Simulation summary

PET-OMat-S (machine-learned potential) run on antifluorite Li2Se [Fm-3m] finished: mean atomic volume = 18.0 A^3/atom; vs expt.: volume = 18.05 Å³/atom (diffraction)
GGA-PBE run on B2 YZn [Pm-3m] finished: calculated electronic band gap = 0.00 eV; vs expt.: band gap = 0 eV (a metal, no gap)
GGA-PBE run on cubic Ge5C3 [No. 215] finished: compression modulus = 124 GPa
GGA-PBEsol run on MgZn2O3 [I-4m2], +1.5% uniaxial strain along [001] finished: mean atomic volume = 11.8 A^3/atom